First-principles data

Compound & Space group & System & Method & Remark & Mean atomic volume [Å^3/atom] & lab value \\
\hline
AgAlS2 & P3m1 & - & MACE-MPA-0 (machine-learned potential) & - & 18.8 & volume 18.14 Å³/atom (diffraction) \\
HfNiSi & F$\bar{4}$3m & - & DFT (PBE) & - & 16.3 & - \\
AgCu$_{2}$In & P$\bar{6}$m2 & - & rev-vdW-DF2 & - & 18.3 & - \\
body-centered cubic Rb & - & - & r2SCAN meta-GGA & - & 94.6 & volume 88.70 Å³/atom (90 K, diffraction) \\
BN & F-43m & +1% biaxial strain in the (001) plane & BLYP & - & 6.2 & unstrained BN (F-43m): volume 5.91 Å³/atom (diffraction) \\
AlN & - & at 3 GPa & r2SCAN meta-GGA & - & 10.2 & AlN (P63mc) at ambient pressure: volume 10.43 Å³/atom (diffraction) \\
AgPb & P4/mmm & - & DFT (PBE) & - & 24.5 & - \\
ordered Si$_{0.5}$Ge$_{0.5}$O$_{2}$ & I4$_{1}$md & - & PET-OMAD-S (machine-learned potential) & - & 8.6 & - \\
wurtzite CdTe & P6$_{3}$mc & - & DFT (PBE) & - & 35.9 & CdTe (F-43m): volume 34.01 Å³/atom (diffraction) \\
Pd & Fm-3m & - & DFT (PBEsol) & - & 14.6 & volume 14.71 Å³/atom (diffraction) \\
half-Heusler TiPdGe & - & - & DFT-LDA & - & 16.5 & TiPdGe (P-62m): volume 15.52 Å³/atom (293 K, diffraction) \\
Rb$_{2}$PtC$_{2}$ & P$\bar{3}$m1 & ε$_{biax}$ = -1.5% in the (0001) plane & DFT (PBEsol) & - & 25.0 & unstrained Rb2PtC2 (P-3m1): volume 26.08 Å³/atom (diffraction) \\
HfZrCSi & P4/mmm & - & MACE-MPA-0 (machine-learned potential) & - & 16.2 & - \\
beta-cristobalite SiO$_{2}$ & I$\bar{4}$2d & - & rigid-ion Morse (force field) & doubtful & 17.0 & SiO2 (P3221): volume 12.55 Å³/atom (diffraction) \\
TaVN$_{2}$ & Imm2 & - & DFT (PBEsol) & - & 9.6 & - \\
TiMoN & I41md & - & PET-OMat-S (machine-learned potential) & - & 12.4 & - \\
rock-salt YSe & Fm-3m & - & PET-OMat-S (machine-learned potential) & - & 24.0 & volume 23.19 Å³/atom (diffraction) \\
Si$_{4}$Ge$_{3}$C & P$\bar{4}$3m & - & DFT (PBEsol) & - & 17.9 & - \\
B3 AlP & - & at 1 GPa & DFT-LDA & - & 19.8 & - \\
Cs$_{2}$GeH$_{6}$ & Fm$\bar{3}$m & - & DFT (PBEsol) & - & 16.6 & - \\
KLaS2 & R-3m & +3% biaxial strain in the (0001) plane & PBEsol+D3(BJ) & - & 27.7 & unstrained KLaS2 (R-3m): volume 28.79 Å³/atom (300 K, diffraction) \\
AlVC$_{2}$ & R$\bar{3}$m & - & PW91 & - & 9.4 & - \\
PbGe & F$\bar{4}$3m & - & PET-OMAD-S (machine-learned potential) & - & 31.6 & - \\
hexagonal-diamond Ge & - & - & revTPSS & - & 23.2 & Ge (Fd-3m): volume 22.63 Å³/atom (298 K, diffraction) \\